Simulation summary

DFT-PBE gives a (11-20)-oriented ordered Hg0.5Zn0.5Te surface in R3m, No. 160 (t_film = 9.1 Å) an electron affinity of 4.1 eV.
LAK predicts that a (111)-oriented cuprite-type silver oxide surface (t_film = 8.3 Å) has an electron affinity of 4.6 eV.
DFT-PBEsol gives the (010) surface of HfZrO4 in P21/m (5.4 Å film) an electron affinity of 2.3 eV.
DFT-PBEsol gives a (100)-oriented Al3As2Sb surface in Imm2, No. 44 (t_film = 4.1 Å) an electron affinity of 3.8 eV.
WC gives a (010) slab of lanthanum borate (LaBO3) (roughly 8 angstroms thick) an electron affinity of 2.4 eV.
HSE06+D3(BJ)-ATM gives a (100)-oriented ordered Sn0.5Si0.5O2 surface in P-421m, No. 113 (t_film = 6.8 Å) an electron affinity of 5.2 eV.
DFT-PBE gives the (100) surface plane of tellurium trioxide (TeO3) in Pnma, No. 62 (t_film = 13.2 Å) an electron affinity of 8.5 eV.
HSE06@PBE gives a two-dimensional crystal of boron oxide (B2O3) in R-3c, No. 167 (number of layers: 3) an electron affinity of 1.8 eV.
DFT-PBE predicts that the (0001) surface of geikielite (MgTiO3) in R-3 (9.4 Å film) has an electron affinity of 2.0 eV.
DFT-HSE06 predicts that a (010)-oriented ordered Mg0.5Zn0.5O surface in C2/m, No. 12 (t_film = 6.0 Å) has an electron affinity of 3.2 eV.
DFT-PBE predicts that the (0001) surface plane of quartz (silica) in P3121, No. 152 (t_film = 7.3 Å) has an electron affinity of 4.8 eV. Experiment gives SiO2 (phase not stated) an electron affinity of 0.9 eV.
DFT (LDA) gives a two-dimensional crystal of WSSe in R3m, No. 160 (number of layers: 3) (remark: doubtful) an electron affinity of 3.6 eV.
DFT-PBE gives a two-dimensional crystal of SnPtSe4 in C2/m, No. 12 (number of layers: 3) an electron affinity of 4.9 eV.
DFT-PBE gives a (11-20)-oriented InBNAs surface in R3m, No. 160 (t_film = 6.9 Å) an electron affinity of 4.3 eV.
PBE+D3(BJ) gives a two-dimensional crystal of 4H-tin disulfide in P63mc, No. 186 (number of layers: 3) an electron affinity of 5.3 eV. In the lab, SnS2 (P-3m1) shows an electron affinity of 4.16 eV (single crystal, 300 K, slight surface contamination, possible band bending, XPS and IPES).
DFT (LDA) gives a (11-20)-oriented Al2NP surface in P3m1, No. 156 (t_film = 3.5 Å) an electron affinity of 3.3 eV.
HSE06@PBE predicts that the (11-20) surface of Tl3AsSe3 in R3m (4.9 Å film) has an electron affinity of 2.6 eV.
r2SCAN+D3(BJ) predicts that a (11-20)-oriented BaAgBi surface in P63/mmc, No. 194 (t_film = 9.8 Å) has an electron affinity of 3.0 eV.
HSE03 predicts that the (110) surface plane of indium antimonide (InSb) (t_film = 9.4 Å) has an electron affinity of 3.7 eV. Experiment gives it an electron affinity of 4.59 eV (single crystal, (110) face, photoelectric threshold minus gap).
HSE06@PBE gives a (010)-oriented InGaAl2P4 surface in Cm, No. 8 (t_film = 9.9 Å) an electron affinity of 4.1 eV.
DFT-r2SCAN gives the (010) surface plane of zinc orthostannate (Zn2SnO4) in Pbam, No. 55 (t_film = 4.9 Å) an electron affinity of 4.1 eV. As measured, Zn2SnO4 (Fd-3m) has an electron affinity of 4.33 eV.
vdW-DF-C09 predicts that a sheet of Mo2Te3S in Cm (1 layer) (remark: doubtful) has an electron affinity of 4.3 eV.
DFT-PBE gives the (0001) surface plane of nickel(III) oxide (Ni2O3) in R-3c, No. 167 (t_film = 4.4 Å) an electron affinity of 5.0 eV.
DFT-PBEsol gives the (010) surface of AlNbO4 in Pnc2 (4.6 Å film) an electron affinity of 4.8 eV.
PBE+D4 predicts that a (010)-oriented Na2LiN3O6 surface in Imm2, No. 44 (t_film = 10.3 Å) has an electron affinity of 2.8 eV.
optB88-vdW gives a (11-20)-oriented PtSeTe surface in P3m1, No. 156 (t_film = 3.9 Å) an electron affinity of 4.4 eV.
HSE06@PBE gives a (110) film of CdO (about 14 Å thick, with Mg for the outermost Cd) an electron affinity of 4.8 eV.
DFT-r2SCAN predicts that a (100)-oriented beta-gallium oxide surface (t_film = 11.9 Å) has an electron affinity of 4.5 eV. As measured, it has an electron affinity of 4 eV (single crystal, (100) face, photoemission spectroscopy).
LAK predicts that a (11-20)-oriented AlBAs2 surface in R3m, No. 160 (t_film = 5.5 Å) has an electron affinity of 3.7 eV.
PBE0@PBE gives the (100) surface plane of hafnium oxide (HfO2) in C2/m, No. 12 (t_film = 18.9 Å) an electron affinity of 1.4 eV. Experimentally, HfO2 (phase not stated) has an electron affinity of 2.5 eV.
PBE+D3(BJ) gives a two-dimensional crystal of InGaSeTe in P3m1, No. 156 (number of layers: 3) (remark: doubtful) an electron affinity of 4.4 eV.
DFT-PBE gives a (11-20)-oriented CdZn2Se3 surface in P3m1, No. 156 (t_film = 4.2 Å) an electron affinity of 3.7 eV.